Q: What does r2SCAN+D3(BJ) give for rhombohedral AlBNP in R3m, #160 (sheared by +3% between the [11̄00] and [0001] axes)?
A: The E_strained − E_unstrained is 2.898 meV atom⁻¹ and the τ_shear is 2.708 GPa.

Task: estimate the PBEsol result for inverse perovskite lithium barium fluoride (+2% [001] uniaxial strain).
Answer: lowest zone-centre optic mode frequency (negative when imaginary) 114.5 cm-1, average κ_L at 300 K 2.419 W/m-K, κ_L (⊥ c, 300 K) 2.466 W/m-K, c-axis phonon thermal conductivity κ_ph at T = 300 K 2.325 W/m-K and average lattice thermal conductivity of the isotopically pure crystal at 300 K 2.429 W/m-K

Task: estimate the r2SCAN result for B2 YRh in Pm3̄m, #221.
Answer: room-temperature resistivity 6.2 μΩ cm

Q: What does PBEsol give for tetragonal Ta₂RhAl₅ in P4/mmm, #123?
A: The V/N is 15.5 A^3/atom.

Q: What does PBEsol give for CrB-type calcium monosilicide (remark: without LO-TO splitting)?
A: The highest optical phonon frequency at Γ is 382 cm-1.
Experimentally, CaSi (Cmcm) has a highest zone-centre phonon of 355.9 cm⁻¹ (film, micro-Raman at room temperature).

Task: estimate the PET-OMAD-S (machine-learned potential) result for half-Heusler TaRuSb.
Answer: longitudinal sound velocity v_l (polycrystalline) 4.797 km/s, aggregate shear-wave velocity V_S 2.226 km/s and Debye temperature derived from elastic moduli 279.1 K

Task: estimate the PBEsol result for tetragonal MgPbSe₂ in P4/mmm, #123.
Answer: mean density of states in a window of roughly ±0.4 eV centred on E_F 0.049 states/eV per atom and enthalpy of mixing ΔH_mix from the Fm3̄m end members PbSe and MgSe 118.8 meV atom⁻¹

Task: estimate the PET-OMAD-S (machine-learned potential) result for marcasite-type ruthenium diarsenide.
Answer: bulk elastic modulus 149 GPa

Task: estimate the SCAN result for zinc-blende silicon carbide (20 GPa).
Answer: directional harmonic mean hole mass ⟨1/m_h*⟩⁻¹ 0.498 mₑ
In experiments on SiC (3C, F-43m) at ambient pressure, the hole mass is 0.45 m_e.

Q: What does PET-OMAD-S (machine-learned potential) give for Al4SbAs3 in I-42m (remark: without LO-TO splitting)?
A: The highest optical phonon frequency at Γ is 362 cm-1.

Q: What does PBEsol+D3(BJ) give for hcp zinc ((0001) in-plane biaxial strain of -1.2%) (remark: doubtful: the average over energy may be far from the value at the Fermi level itself, and can even change the other way)?
A: The mean density of states in a window of roughly ±0.2 eV centred on E_F is 0.189 states/eV per atom.

Q: What does LDA give for Ba2RuTaO6 in Fm-3m?
A: The magnetic moment is 0.05 μB/atom.

Q: What does r2SCAN give for CaAl2Ga2 in P-3m1 (on the lattice of CaAl2Si2) (remark: doubtful)?
A: The bare in-plane plasma frequency ω_p,ab is 5.509 eV.

Q: What does WC give for defect chalcopyrite HgGa2Te4 in I-4?
A: The V/N is 32.0 A^3/atom.

Q: What does HSE06@PBE give for tetragonal In₃AlAs₄ in P4̄m2, #115 (at the lattice parameters of In₃AlP₄)?
A: The calculated band gap E_g is 1.49 eV.

Q: What does PBE0 give for zinc-blende AlP in F-43m (at 1.5 GPa)?
A: The calculated band gap E_g is 2.97 eV.
In experiments on AlP (zincblende, F-43m) at ambient pressure, the band gap is 2.52 eV (300 K, indirect).

Q: What does PBEsol give for WMoC in I-4m2?
A: The bulk elastic modulus is 318 GPa.

Task: estimate the PBEsol result for tetragonal rhodium disulfide in P4₂/mnm, #136 (remark: without LO-TO splitting).
Answer: highest optical phonon frequency at Γ 440 cm-1

Task: estimate the MACE-MPA-0 (machine-learned potential) result for hexagonal nickel(II) selenide.
Answer: Hill shear modulus 22.06 GPa, E_VRH 62.14 GPa, elastic constant C11 137.6 GPa, elastic constant C12 105.3 GPa, elastic constant C13 87.11 GPa and elastic constant C33 182.1 GPa

Task: estimate the r2SCAN result for indium(III) phosphide (+2% biaxial strain in (111), no Poisson relaxation).
Answer: electron effective mass 0.06 mₑ
When unstrained InP (F-43m) is measured, the electron mass is 0.078 m_e (Γ valley).

Task: estimate the PBEsol result for niobium metal.
Answer: bulk elastic modulus 181 GPa
As measured, it has a bulk modulus of 174.9 GPa (polycrystal, ultrasonic interferometry).

Q: What does PBEsol give for cubic TaWMo₂ in Fm3̄m, #225?
A: The mean density of states in a window of roughly ±0.2 eV centred on E_F is 0.456 states/eV per atom, the average Fermi velocity is 7.389 10⁵ m/s, the Hill shear modulus is 124.0 GPa, the E_VRH is 323.6 GPa, the elastic constant C11 is 486.0 GPa and the elastic constant C12 is 170.5 GPa.

Task: estimate the PBEsol result for B2 IrAl in Pm-3m (at 10 GPa) (remark: doubtful).
Answer: mean density of states in a window of roughly ±0.2 eV centred on E_F 0.237 states/eV per atom

Task: estimate the PBEsol result for rhombohedral lithium nitrate in R3̄c, #167 ((0001) in-plane biaxial strain of +1.6%).
Answer: E_strained − E_unstrained 1.206 meV atom⁻¹ and average of the two in-plane principal stresses (tension taken as positive) 1.859 GPa

Q: What does HSE06 give for zinc-blende BP in F-43m (-1.5% uniaxial strain along [110], other dimensions held)?
A: The calculated E_g^dir is 4.149 eV.
When BP (F-43m) is measured, the smallest direct gap is 4.25 eV (film, photo- and electroreflectance).

Q: What does PBEsol give for tetragonal Al₂GaN₃ in I4/mmm, #139?
A: The V/N is 8.7 A^3/atom.

Q: What does mBJ give for tetragonal platinum monosulfide (-3% biaxial strain in (001), no Poisson relaxation)?
A: The calculated E_g^dir is 1.030 eV.
In experiments on PtS (tetragonal, B17, P42/mmc), the band gap is 0.64 eV (polycrystal, thermal gap, p-type).

Task: estimate the PBEsol result for bct indium ((110) in-plane biaxial strain of +1%).
Answer: room-temperature resistivity 7.6 μΩ cm
Experimentally, unstrained In (A6, I4/mmm) has a resistivity of 8.37 μΩ cm.

Q: What does PW91 give for rhombohedral germanium monotelluride ((0001) in-plane biaxial strain of +2%)?
A: The calculated E_g^dir is 0.746 eV.

Task: estimate the PBEsol on HSE06 bands + spin-orbit coupling result for wurtzite ZnS in P63mc (+1.6% uniaxial strain along [0001]).
Answer: electron mobility (directional average, 300 K) 452.3 cm² V⁻¹ s⁻¹, electron mobility μ_e in the loading direction at T = 300 K 487.6 cm² V⁻¹ s⁻¹, average electron mobility perpendicular to the stress at 300 K 434.6 cm² V⁻¹ s⁻¹, μ_h (300 K, directional average) 41.05 cm² V⁻¹ s⁻¹, hole mobility parallel to the applied stress at 300 K 29.16 cm² V⁻¹ s⁻¹ and mean hole mobility transverse to the applied stress at 300 K 46.99 cm² V⁻¹ s⁻¹
In experiments on unstrained ZnS (phase not stated), the electron mobility is 165 cm²/(V s) (300 K, drift mobility) and the hole mobility is 10 cm²/(V s) (300 K, high-purity).

Q: What does PBEsol give for w-boron nitride?
A: The bulk elastic modulus is 386 GPa.
Experiment gives it a bulk modulus of 375 GPa (wurtzite).

Q: What does r2SCAN give for iridium ((001) in-plane biaxial strain of +1.5%)?
A: The V/N is 14.5 A^3/atom.
In the lab, unstrained Ir (Fm-3m) shows a volume of 14.15 Å³/atom (diffraction).